According to DFT (PBEsol), Mn₃Si₄ (space group I4/mmm) ((110)-layered antiferromagnetic order) has a net moment of 0.00 μB per atom. At the SevenNet-l3i5 (machine-learned potential) level, Hg₂Ge₂PAs₃ (space group C2) (C2 ordered phase, 42% dissimilar pairs) shows a shear modulus (Hill average) of 18.26 GPa, a Young's modulus (Hill average) of 49.61 GPa, a highest zone-centre vibration of the computed cell of 301.5 cm⁻¹, an energy relative to the C2 order with 50% unlike pairs of 3.550 meV/atom, a Poisson's ratio (Hill average) of 0.358 and a longitudinal speed of sound in a polycrystal of 3.579 km/s. In the lab, C20H14N4 (P-1) at ambient pressure shows a volume of 10.10 Å³/atom (150 K, diffraction). At the PET-OMAD-S+D3(BJ) (machine-learned potential) level, C₂₀H₁₄N₄ (space group P1̄) (pressurized to 6 GPa) shows a volume of 7.4 Å³ per atom. At the DSH level, C₁₈H₁₀Cl₂O₂Se₂ (space group P2₁/c) shows a theoretical band gap of 2.78 eV. According to r2SCAN meta-GGA, Sb2TeO6 (space group Aea2) (remark: doubtful: two programs disagree under PBEsol) has a mean distance to the nearest neighbour of 1.945 Å, a lattice constant a of 4.944 Å and a lattice constant b of 18.28 Å. At the LAK level, Al2B3N3P2 (space group R3m) shows a density of states within about 0.2 eV of the Fermi level of 0.119 states/eV per atom. At the PBEsol+DMFT level, Cr₃Co (space group Cmcm) shows a largest lasting moment of a d shell in the paramagnet of 0.853 μB, a largest instantaneous moment of a d shell of 2.085 μB and a mass enhancement of the quasiparticles of 2.145. At the DFT-LDA level, Ba₂CoPO₆ (space group Fm3̄m) ((111)-layered antiferromagnetic order) shows a net moment of 0.00 μB per atom. According to rVV10, C10H10Br4N2Pt (space group C2/m) has a theoretical smallest direct gap of 0.614 eV. At the PBEsol0 level, Pb₂ScTaO₆ (space group P4/mmm) shows a theoretical smallest direct gap of 3.824 eV. According to GW (G0W0@HSE06), SiC₂N₄ (space group Pn3̄m) (biaxially strained by +2.4% in the (111) plane) has an onset of strong absorption (10 per μm) of 7.895 eV, a reflectance at 589 nm of 4.327 %, a refractive index at 589 nm of 1.525, an extinction coefficient at 589 nm of 0.000, a refractive index at 193 nm of 1.764 and an extinction coefficient at 193 nm of 0.000. In experiments on Ru2B3 (P63/mmc) at ambient pressure, the volume is 9.36 Å³/atom (diffraction). At the r2SCAN meta-GGA level, Ru₂B₃ (space group P6₃/mmc) (pressurized to 10 GPa) shows a volume of 9.1 Å³ per atom.